r2SCAN+rVV10 predicts that the (10-14) surface of KInO2 (R-3m) has an ionization potential of 4.56 eV.
the Boltzmann equation for a metal (r2SCAN, scaled by Ziman's formula, with PBEsol's spin-orbit correction) predicts that eta-Hf₃N₂ has a phonon-limited resistivity at 77 K by Ziman's formula in r2SCAN, with any correction for spin-orbit coupling of 3.80 μΩ cm.
r2SCAN predicts that SrLaGaO₄ (P2₁2₁2₁) has a volume of 14.8 Å³ per atom.
r2SCAN gives half-Heusler LuNiSb (F-43m) a lattice thermal conductivity in its best direction at 300 K by the Boltzmann equation in r2SCAN of 11.22 W/(m K).
r2SCAN+D4 gives Tb₂CF₂ (P-3m1) a shear modulus of 77 GPa and a Young's modulus of 194 GPa.
r2SCAN gives SmCu4P2 (P42/mnm) a volume of 14.4 Å³ per atom.
HSE06 predicts that cubic Be₃N₂ has a calculated least direct gap of 4.57 eV. Measurements on Be3N2 (Ia-3) find a band gap of 3.8 eV (film, ellipsometry).
r2SCAN predicts that Mo₂CoB₂ (Immm) has a spin polarisation of the current, negative for the minority spin of 0.00 %, a lowest plasma frequency of any direction of 3.67 eV, a highest plasma frequency of any direction of 4.69 eV, a resistivity times mean free path of 10.8 10⁻¹⁶ Ω m², a resistivity times mean free path, along the best axis of 9.0 10⁻¹⁶ Ω m² and a resistivity times mean free path, along the worst axis of 13.8 10⁻¹⁶ Ω m².